{"formula": "cubic Au", "sg": "Im-3m", "xc": "PBE", "mean Fermi velocity [10⁵ m/s]": 13.64}
{"formula": "rhombohedral MnZnTe2", "sg": "R3m", "xc": "PBE", "remark": "not the ground state", "density of states at the Fermi level [states/eV per atom]": 0.272, "mean Fermi velocity [10⁵ m/s]": 2.041, "spin polarisation near the Fermi level [%]": -43.45, "largest spin moment on one atom [μB]": 4.169}
{"formula": "monoclinic Pb2Hg2SeTe3", "sg": "Pm", "xc": "PBEsol", "energy of formation [eV per atom]": -0.22}
{"formula": "ScGaO3", "sg": "R32", "case": "+2% biaxial strain in the (0001) plane, other dimensions held", "xc": "PBE", "remark": "doubtful", "energy relative to the unstrained cell [meV/atom]": 11.51}
{"formula": "h-WO3", "sg": "P6/mmm", "case": "under uniaxial strain of +1% in the [1-100] direction", "xc": "PET-OMAD-S (machine-learned potential)", "energy relative to the unstrained cell [meV/atom]": 1.603, "uniaxial stress, positive in tension [GPa]": 3.433}
{"formula": "chalcopyrite AgAlSe2", "case": "+1.5% biaxial strain parallel to (110)", "xc": "PBE+D3(BJ)", "remark": "without LO-TO splitting", "top optical phonon [cm⁻¹]": 356}
{"formula": "trigonal CuGaO2", "sg": "P3m1", "xc": "SevenNet-0 (machine-learned potential)", "volume [Å³ per atom]": 12.3, "experiment": "CuGaO2 (R-3m): volume 11.32 Å³/atom (diffraction)"}
{"formula": "tetragonal Mn2PtPd5", "sg": "P4/mmm", "case": "keeping the Mn2PtNi5 lattice", "xc": "r²SCAN", "density of states within about 0.2 eV of the Fermi level [states/eV per atom]": 0.691, "spin polarisation near the Fermi level [%]": -3.30, "largest spin moment on one atom [μB]": 3.776}
{"formula": "orthorhombic MgZnO2", "sg": "Ima2", "case": "[010] axis strained by +2.25%, remaining dimensions unchanged", "xc": "vdW-DF-C09", "mean electron mass [electron masses]": 0.24}
{"formula": "tetragonal CdHgO2", "sg": "P4/mmm", "case": "under uniaxial strain of +2.25% in the [100] direction", "xc": "PBE", "density of states within about 0.2 eV of the Fermi level [states/eV per atom]": 0.150, "energy relative to the unstrained cell [meV/atom]": 2.062, "uniaxial stress, positive in tension [GPa]": 2.056}
{"formula": "cubic Rb2NaYF6", "sg": "Fm-3m", "case": "keeping the Cs2NaYF6 lattice", "xc": "PET-MAD-S 1.6+D3(BJ) (machine-learned potential)", "bulk modulus [GPa]": 29}
{"formula": "rhombohedral PdGeO2", "sg": "R-3m", "case": "+2.4% equibiaxial strain in (0001), other strain components zero", "xc": "r²SCAN", "density of states within about 0.2 eV of the Fermi level [states/eV per atom]": 0.587, "mean Fermi velocity [10⁵ m/s]": 2.658}
{"formula": "monoclinic Ge2InSbTe5", "sg": "Cm", "case": "+4.5% biaxial strain parallel to (100)", "xc": "SevenNet-0 (machine-learned potential)", "energy relative to the unstrained cell [meV/atom]": 20.90, "mean in-plane stress, positive in tension [GPa]": 2.062}
{"formula": "monoclinic Hg2ZnTe3", "sg": "C2", "case": "-1% biaxial strain parallel to (001)", "xc": "RPBE+D3", "volume [Å³ per atom]": 30.0}
{"formula": "cubic BaFeO3", "sg": "Pm-3m", "case": "FM ordering", "xc": "HSE06", "calculated band gap [eV]": 0.00}
{"formula": "trigonal La2YScO6", "sg": "P3m1", "xc": "r²SCAN", "mean electron mass [electron masses]": 1.31}
{"formula": "MgCdZn2O4", "sg": "Imm2", "xc": "PBE+D3", "remark": "doubtful: the cells may differ in a second way, such as a distortion that only some of them made, so their differences needn't come from the stated change", "energy relative to the P4/mmm order [meV/atom]": -1.446}
{"formula": "orthorhombic RuRhCo2Al4", "sg": "Pmm2", "case": "under uniaxial strain of -0.8% in the [010] direction", "xc": "PET-OMat-S (machine-learned potential)", "energy relative to the unstrained cell [meV/atom]": 0.727, "uniaxial stress, positive in tension [GPa]": -2.268}
{"formula": "WS2", "sg": "P63/mmc", "case": "-3% biaxial strain in the (0001) plane, other dimensions held", "xc": "PBE+D3(BJ)", "static permittivity": 11.8}
{"formula": "TaNb3N4", "sg": "Pmm2", "case": "-2% biaxial strain in the (001) plane", "xc": "PET-OMAD-S (machine-learned potential)", "volume [Å³ per atom]": 10.2}
{"formula": "monoclinic Y5ScTa2O14", "sg": "C2/m", "xc": "SevenNet-l3i5 (machine-learned potential)", "lowest optical phonon at the zone centre (negative if imaginary) [cm⁻¹]": -184.5}
{"formula": "tetragonal PbLaAlO4", "sg": "I4mm", "xc": "PBE", "calculated smallest direct gap [eV]": 2.362}
{"formula": "rhombohedral W13Co7Ni6", "sg": "R-3m", "xc": "PBE", "energy of formation [eV per atom]": -0.02}
{"formula": "LaScB2O6", "sg": "R-3", "case": "+0.75% uniaxial strain along [11-20]", "xc": "PBE0", "calculated band gap [eV]": 7.45}
{"formula": "cubic perovskite BaZrO3", "case": "under uniaxial strain of -0.8% in the [110] direction", "xc": "r²SCAN", "remark": "doubtful", "hole mass (harmonic mean over directions) [m_e]": 1.216}
{"formula": "ZnSnO3", "sg": "R32", "case": "at 2.5 GPa", "xc": "rigid-ion Morse (force field)", "volume [Å³ per atom]": 11.0}
{"formula": "trigonal Ga5SbAs6", "sg": "P3m1", "xc": "GFN1-xTB (tight binding)", "volume [Å³ per atom]": 24.9}
{"formula": "cubic HfTiSi", "sg": "F-43m", "xc": "PBE", "density of states within about 0.2 eV of the Fermi level [states/eV per atom]": 2.352, "mean Fermi velocity [10⁵ m/s]": 1.677, "Drude plasma energy (mean over directions) [eV]": 3.492, "resistivity times mean free path, ρλ (mean over directions) [10⁻¹⁶ Ω m²]": 8.205}
{"formula": "PbInO3", "sg": "Pm-3m", "xc": "PBE", "calculated band gap [eV]": 0.00}
{"formula": "rutile-type ZrO2", "sg": "P4_2/mnm", "xc": "LDA", "remark": "doubtful: it includes the strain energy of another functional's geometry", "energy relative to the fluorite structure [meV/atom]": 55.57}
{"formula": "rock-salt FeN", "xc": "PBE", "remark": "not the ground state; doubtful", "bulk modulus [GPa]": 81, "experiment": "FeN (P63/mmc): bulk modulus 185 GPa (single crystal, single-crystal synchrotron XRD in a diamond anvil cell)"}
{"formula": "orthorhombic BAlAsSb", "sg": "Pmm2", "xc": "revPBE", "density of states within about 0.2 eV of the Fermi level [states/eV per atom]": 0.059}